Simulation summary

PBE+D3(BJ) predicts that a nanosheet of BiSbSe3 (180°-twisted bilayer, Se-on-Se stacking) has a unit-cell parameter a of 4.057 angstrom, a mean nearest-neighbor separation of 2.857 angstrom, an out-of-plane distance between the outermost atoms of 17.46 angstrom and an interlayer separation d (center to center) of 10.50 angstrom.

PW91 gives trigonal AlGaAs2 in #156 (SL with (m, n) = (2, 2)) a theoretical bandgap energy of 0.74 eV.

SevenNet-l3i5+D3(BJ) (machine-learned potential) predicts that a nanosheet of In2TeSe (bilayer, parallel stacking, Se over Te) has an interlayer binding energy Eb of the two sheets of 0.158 J/m².

DFT (PBEsol) gives monoclinic Si6GeCSn4 in #6 (SL with (m, n) = (1, 1)) a mean atomic volume of 22.0 Å³/atom.

DFT (PBE) gives Ga3AlP2As2 in Cm a me* of 0.10 m_e.

r2SCAN meta-GGA gives a sheet of NbS2 a work function φ of 5.44 eV.

DFT-LDA gives a nanosheet of TiSSe (bilayer, 180° twist, Se on top of S) a D(E) averaged from about 0.2 eV below to about 0.2 eV above EF of 0.251 states/eV per atom.

HSE06@PBE predicts that trigonal WMoS2Te2 in #156 has a theoretical bandgap energy of 0.90 eV.

LAK gives orthorhombic Ga2AlInSb4 in #25 (SL with (m, n) = (1, 1)) a hole effective mass mh* harmonically averaged over directions of 0.061 m_e.

r2SCAN meta-GGA predicts that orthorhombic ZrTaSi2 in #31 has a D(E) averaged from about 0.4 eV below to about 0.4 eV above EF of 0.419 states/eV per atom.

DFT (PBE) gives monoclinic SnGeTeSe in #8 (SL with (m, n) = (4, 4)) a heat of formation of -0.24 eV per atom.

SevenNet-l3i5 (machine-learned potential) gives rhombohedral KLiNb2O6 in #146 a mean atomic volume of 13.2 Å³/atom.

PET-OMAD-S (machine-learned potential) predicts that rock-salt magnesium sulphide in #225 has a mean atomic volume of 17.4 Å³/atom. In experiments on MgS (Fm-3m), the volume is 17.61 Å³/atom (diffraction).

r2SCAN meta-GGA predicts that a nanosheet of MoSSe (bilayer, one layer rotated by 180°, S at the hollow site) (remark: doubtful) has an ionization energy of 4.66 eV.

DFT (PBEsol) predicts that Cd3ZnTeSSe2 in Pm (2 + 2 superlattice) has an average distance from Te to its 4 nearest neighbors of 2.715 angstrom.

GW (G₀W₀@PBE) gives hexagonal WMoSe4 in #187 (remark: doubtful) a theoretical bandgap energy of 1.26 eV. In experiments on Mo0.5W0.5Se2 (monolayer, P63/mmc), the optical gap is 1.65 eV (monolayer, 12 K, photoluminescence).

DFT (PBE) gives tetragonal HfVO4 in #113 (SL with (m, n) = (2, 2)) (remark: doubtful: it includes the strain energy of another functional's geometry) a heat of formation of -2.92 eV per atom.

DFT-LDA gives tetragonal Sr2TiRuO6 in #123 (remark: doubtful) a D(E) averaged from about 0.4 eV below to about 0.4 eV above EF of 0.352 states/eV per atom and a largest local spin magnetic moment μ_spin of 0.000 μB.

PBE+D3 predicts that trigonal ZnHgSTe in #156 (remark: doubtful: it includes the strain energy of another functional's geometry) has a heat of formation of -0.37 eV per atom.

DFT (PBE) gives monoclinic SnGeSi2O8 in #6 (SL with (m, n) = (2, 2)) a hole effective mass mh* harmonically averaged over directions of 1.440 m_e.

SevenNet-l3i5 (machine-learned potential) predicts that orthorhombic HfV2TiSi8 in #38 has a mean atomic volume of 14.3 Å³/atom.

DFT (PBEsol) predicts that trigonal Co2PdPtNi2 in #156 (SL with (m, n) = (1, 1)) has a mass density of 12.23 g/cm3, a mean nearest-neighbor separation of 2.475 angstrom, a unit-cell parameter a of 2.605 angstrom, a c lattice constant of 12.40 angstrom, an average distance from Pt to its 12 nearest neighbors of 2.624 angstrom and an average distance from Pd to its 12 nearest neighbors of 2.613 angstrom.

vdW-DF-cx predicts that cubic Mg3Sb2As4 in #215 has a D(E) averaged from about 0.4 eV below to about 0.4 eV above EF of 0.262 states/eV per atom.

DFT (PBEsol) predicts that SnPbGeSi in Pmm2 (1 + 1 superlattice) has a mean atomic volume of 29.0 Å³/atom.

HSE06@PBE gives a nanosheet of CdInAlS4 (bilayer, 180° twist, S above subsurface S) a theoretical bandgap energy of 1.87 eV.

PET-OMat-S+D3(BJ) (machine-learned potential) predicts that orthorhombic SbAsS2I2 in #26 (SL with (m, n) = (4, 4)) has a heat of formation of -0.45 eV per atom.

PET-OMAD-S (machine-learned potential) gives trigonal Ti4AlGaC2 in #164 (SL with (m, n) = (2, 2)) a G_Hill of 100.5 GPa, a Young's modulus (Voigt–Reuss–Hill average) of 240.6 GPa, a Poisson's ratio (Hill) of 0.198, a vL (polycrystal) of 7.445 km/s, an aggregate shear-wave velocity VS of 4.571 km/s and a θD^el of 631.1 K.

DFT (PBE) gives ZrNbN2 in P4/mmm a D(E) averaged from about 0.4 eV below to about 0.4 eV above EF of 0.450 states/eV per atom.

BLYP gives trigonal CrFeCN in #156 (SL with (m, n) = (1, 1)) (remark: doubtful: it includes the strain energy of another functional's geometry) a heat of formation of -0.08 eV per atom.

DFT (PBEsol) gives PrSbTe in P4/nmm a unit-cell parameter a of 4.306 angstrom, a c lattice constant of 9.156 angstrom, a mass density of 7.634 g/cm3, a mean nearest-neighbor separation of 3.120 angstrom and an average distance from Sb to its 8 nearest neighbors of 3.184 angstrom.

GFN1-xTB (tight binding) predicts that rhombohedral B4N2AsP in #160 (SL with (m, n) = (1, 1)) has a theoretical bandgap energy of 0.29 eV.

r2SCAN meta-GGA predicts that trigonal La2Br3Cl3 in #147 (SL with (m, n) = (2, 2)) has a heat of formation of -2.61 eV per atom.